Computed values

BeTe in F-43m; GW (G0W0 from PBEsol); calculated smallest direct gap: 4.585 eV [lab value: smallest direct gap 4.1 eV (zinc blende, 300 K, optical reflection)]
YAgO₂ in P6₃/mmc; DFT-LDA; calculated smallest direct gap: 2.996 eV
Ge₂Si in I4₁/amd, +1% (001) biaxial strain; LAK; calculated smallest direct gap: 0.912 eV
cubic Li₃Sb, -1.6% (001) biaxial strain; PBEsol+D3(BJ); calculated smallest direct gap: 2.605 eV [lab value: Li3Sb (Fm-3m): smallest direct gap 3.1 eV (film, optical)]
CaC₂-I, pressurized to 15 GPa; HSE06@PBE; calculated smallest direct gap: 3.249 eV
BaTe in Fm-3m, on the lattice of PbTe; PBE0; calculated smallest direct gap: 2.326 eV
rock-salt CaO, uniaxial [111] strain of -1.6%; PBE0@PBE; calculated smallest direct gap: 6.733 eV [lab value: unstrained CaO (NaCl type, Fm-3m): smallest direct gap 6.88 eV (single crystal, 2 K, direct gap at X point)]
InGaN₂ in R3m; HSE06@PBE; calculated smallest direct gap: 1.207 eV [lab value: In0.5Ga0.5N (alloy, wurtzite, P63mc): band gap 1.75 eV (film, 295 K, optical absorption)]
YAlN₂ in P3m1; GGA-PBEsol; calculated smallest direct gap: 2.378 eV
A-La₂O₃, pressurized to 4 GPa; GGA-PBEsol; calculated smallest direct gap: 3.875 eV [lab value: La2O3 (C-form, Ia-3): optical gap 5.6 eV (film, onset of strong absorption, UV absorption edge)]
K₂NaRhF₆ in Fm3̄m; SCAN; calculated smallest direct gap: 2.711 eV
6H-SiC in P6₃mc, +2.4% (112̄0) biaxial strain; HSE06@PBE; calculated smallest direct gap: 4.023 eV [lab value: unstrained SiC (3C, F-43m): smallest direct gap 6.0 eV (298 K)]
zinc-blende CdTe, +1% (001) biaxial strain; PBE+SOC; calculated smallest direct gap: 0.417 eV [lab value: unstrained CdTe (F-43m): band gap 1.44 eV]
zinc-blende BP, -1.5% (111) biaxial strain; PBE+D3(BJ); calculated smallest direct gap: 3.213 eV [lab value: BP (F-43m): smallest direct gap 4.25 eV (film, photo- and electroreflectance)]
Ga₃NP₂ in P3m1; B3LYP; calculated smallest direct gap: 0.471 eV
cubic K₃Sb in Fm3̄m; GGA-PBEsol; calculated smallest direct gap: 0.856 eV [lab value: band gap 1.4 eV (cubic, p-type photocathode)]